r²SCAN run on diamond-cubic Ge (Fd-3m) finished: κl,avg (300 K) = 61.52 W/m·K, directionally averaged lattice thermal conductivity at 300 K without isotope scattering = 69.78 W/m·K [observed: thermal conductivity = 0.58 W/(cm K) (300 K, intrinsic)]
HISS run on AlAu2Pt (I4/mcm, tetragonal) finished: calculated Eg = 0.00 eV
WC run on Te (R-3) (remark: doubtful: it relaxed to a cell whose proportions differ from the given one's by over 8%) finished: wavenumber of the lowest-lying optical phonon at the Brillouin zone centre (negative if imaginary) = 67.35 cm^-1
PBEsol+DMFT run on V2CSn MAX phase (P63/mmc) finished: largest local d moment surviving at long times in the paramagnet = 0.214 μ_B, largest unscreened (instantaneous) d-shell local moment = 1.819 μ_B, effective mass enhancement = 1.257
GGA-PBEsol run on Cu4P2Sr (R-3m, rhombohedral) (remark: without LO-TO splitting) finished: highest phonon wavenumber at q = 0 (without LO–TO splitting) = 298 cm^-1
r²SCAN run on AgHf4N2S (P-6m2, hexagonal) finished: E_f = -1.30 eV atom⁻¹
MACE-MPA-0 (machine-learned potential) run on S5Ta2 (C2/m, monoclinic) finished: E_f = -0.68 eV atom⁻¹
PET-OMAD-S (machine-learned potential) run on Al5P4Sb (I-4, tetragonal) finished: Voigt–Reuss–Hill shear modulus = 39.51 GPa, isotropic Young's modulus in the Voigt–Reuss–Hill (VRH) scheme = 100.8 GPa, c11 = 119.1 GPa, c12 = 48.28 GPa, c13 = 57.23 GPa, c33 = 111.2 GPa
LDA run on Al4BaO8Sr (P-31m, trigonal) finished: effective mass of electrons = 0.40 mₑ
r2SCAN+SOC run on HfN3NbZr (P-6m2, hexagonal) finished: mean atomic volume = 11.4 Å3/atom
r²SCAN run on TaCuAl2 (P4/mmm) finished: mean atomic volume = 14.7 Å3/atom
HSE06 run on CaIr2Zr (P4/mmm, tetragonal), -4.5% biaxial strain in (001), no Poisson relaxation (remark: without LO-TO splitting) finished: highest phonon wavenumber at q = 0 (without LO–TO splitting) = 291 cm^-1
LDA run on CoGaHfRu (F-43m, cubic) finished: average DOS within approximately ±0.2 eV of the Fermi level = 0.124 states/eV per atom
Stillinger-Weber (force field) run on S3SeTe2Zn6 (C2, monoclinic) finished: Voigt–Reuss–Hill shear modulus = 34.45 GPa, isotropic Young's modulus in the Voigt–Reuss–Hill (VRH) scheme = 90.81 GPa, highest zone-center phonon frequency of the computed cell = 427.6 cm^-1, excess enthalpy over a mechanical mixture of P-4m2 Zn2STe and P-4m2 Zn2SSe = 6.964 meV atom⁻¹, Poisson's ratio (Voigt–Reuss–Hill average) = 0.318, longitudinal wave velocity of the polycrystalline aggregate = 5.139 km/s
HSE06 run on SrCa2NAs (P4/mmm) finished: calculated smallest direct gap = 1.047 eV
vdW-DF-cx run on AlSn3Ta2 (Fmm2, orthorhombic) (remark: doubtful: it includes the strain energy of another functional's geometry) finished: excess enthalpy over a mechanical mixture of I4/mcm TaSn2 and I4/mcm TaAl2 = 48.13 meV atom⁻¹
r²SCAN run on CaO3Ti (R-3, rhombohedral) finished: bulk modulus K = 151 GPa [observed: CaO3Ti (orthorhombic perovskite, Pnma): bulk modulus = 170.9 GPa (single crystal, single-crystal XRD equation of state)]
GGA-PBEsol run on Mo3Sb2Ti3 (R32, rhombohedral) finished: calculated Eg = 0.00 eV
PET-MAD-S 1.6 (machine-learned potential) run on AgAu5Cd2 (I4/mmm, tetragonal) finished: c44 = 27.07 GPa, Poisson's ratio (Voigt–Reuss–Hill average) = 0.414, longitudinal wave velocity of the polycrystalline aggregate = 2.939 km/s, S-wave velocity of the polycrystalline material = 1.124 km/s, θD^el = 144.4 K
LDA run on L12 CoPt3, +3% biaxial strain in (001), no Poisson relaxation finished: average DOS within approximately ±0.2 eV of the Fermi level = 1.606 states/eV per atom, Fermi velocity averaged over the Fermi surface = 2.731 10⁵ m/s, spin polarization near EF = -46.00 %, maximum local spin moment = 2.092 μ_B [observed: unstrained CoPt3 (Pm-3m): ordered moment = 1.64 μB (for Co, polarized neutron diffraction)]
vdW-DF-cx run on NOTa (C2/m, monoclinic), -1.5% [001] uniaxial strain finished: calculated Eg = 2.24 eV [observed: unstrained NOTa (C2/m): band gap = 2.03 eV (powder, optical)]
LDA run on CrCuSi2Te6 (R3) (remark: doubtful: it relaxed to a cell whose proportions differ from the given one's by over 8%) finished: E_f = 0.05 eV atom⁻¹
r²SCAN run on CdHgS4Zn2 (Cm, monoclinic), at 4 GPa finished: calculated Eg = 1.51 eV
PET-OMAD-S (machine-learned potential) run on Al3PSb2 (I-4m2, tetragonal), biaxially strained by -4.5% in the (001) plane finished: ΔE vs. the undeformed cell = 30.02 meV atom⁻¹, half-trace of the in-plane stress tensor (compression negative) = -4.322 GPa